Calculated properties

At the r2SCAN meta-GGA level, AgAlO$_{2}$ (silver aluminate) [P6$_{3}$/mmc] (+1.5% uniaxial strain parallel to [1$\bar{1}$00]) shows an average strain perpendicular to the loading direction of -0.262 %.

According to DFT-LDA, RuAu$_{3}$ [P$\bar{6}$m2] has a net spin moment of 0.17 μ_B/atom.

At the DFT-LDA level, ordered Sn$_{2.5}$Si$_{0.5}$N$_{4}$ [Pm] (remark: doubtful: it includes the strain energy of another functional's geometry) shows a formation enthalpy of -0.14 eV per atom.

In the lab, AuSn (P63/mmc) shows a formation enthalpy of -30.5 kJ/mol (at 273 K, by metal solution calorimetry). At the LAK level, AuSn [I4/mmm] (remark: doubtful: it includes the strain energy of another functional's geometry) shows a formation enthalpy of 0.06 eV per atom.

At the DFT (PBEsol) level, Li$_{2}$PbSnCl$_{6}$ [R3] shows an ε(0) of 17.8.

According to rSCAN, TiP (titanium phosphide) [Fm$\bar{3}$m] has an electronic density of states near the Fermi level (within about 0.2 eV) of 0.636 states/eV per atom and an average v$_{F}$ of 5.368 10⁵ m/s.

According to DFT (PBEsol), BaZrO3 [I4/mcm] (-3% biaxial strain in the (001) plane) has an out-of-plane strain ε$_{⊥}$ for the (001) orientation of 2.027 %.

According to HSE06 hybrid DFT, Mg$_{2}$ZnCdIn$_{2}$ [P$\bar{4}$m2] (remark: doubtful: the cell and its end members may not have kept one structure) has an excess enthalpy over a mechanical mixture of F$\bar{4}$3m MgZnIn and F$\bar{4}$3m MgCdIn of -3.386 meV/atom.